Experiment gives unstrained N4Si3 (P31c) an optical gap of 5.6 eV (powder, diffuse reflectance edge). r²SCAN0 gives alpha-N4Si3 (P31c) (+3% biaxial strain in the (0001) plane, other dimensions held) a calculated E_g (direct) of 6.739 eV.
PBEsol+U gives Cr3GeNa3O8 (P2/m) a magnetic moment per atom of 0.20 μB per atom.
MACE-MPA-0 (machine-learned potential) predicts that Co6MgSn6 (P6/mmm) has a V/N of 16.2 A^3/atom.
PBE0@PBE predicts that GaAlN2 (P3m1) (+2.25% shear strain between [11-20] and [1-100]) has a calculated E_gap of 4.98 eV.
SevenNet-l3i5 (machine-learned potential) predicts that HNaSe (Pbcm) (remark: without LO-TO splitting) has a maximum zone-center phonon frequency (no LO-TO splitting) of 2233 cm^-1.
DFT (PBEsol) predicts that Al2Pd (Fm-3m) has a ΔE_f of -0.61 eV per atom.
PET-MAD-S 1.6 (machine-learned potential) gives HgTe2Zn (P-4m2) (+1.5% biaxial strain in the (001) plane) a V/N of 32.2 A^3/atom.
DFT (PBE) predicts that GeO6Si2 (C222) (at 2 GPa) (remark: doubtful) has a distance from germanium to the closest atom in its first coordination shell of 1.738 Å and a longest Ge–X distance (X = first-shell neighbor) of 1.738 Å.